crystal & symmetry & system & experiment & functional & result \\
\hline
S3SeZn4 & P3m1 & +2% (0001) biaxial strain & - & PBE0@PBE & calculated direct gap Eg,dir 3.174 eV \\
Bi2STe2 & R-3m & +2.4% (0001) biaxial strain & unstrained Bi2STe2 (R-3m): band gap = 0.22 eV (polycrystal, from the Seebeck coefficient against temperature) & PBE+D3(BJ) & calculated band gap 0.00 eV \\
MgO6SnZn3 & R3m & - & - & SevenNet-l3i5 (machine-learned potential) & ΔHf -1.63 eV atom⁻¹ \\
Al4AsSb3 & R3m & (0001) in-plane biaxial strain of +3%, no out-of-plane cell relaxation & - & PBE0 & calculated band gap 1.42 eV \\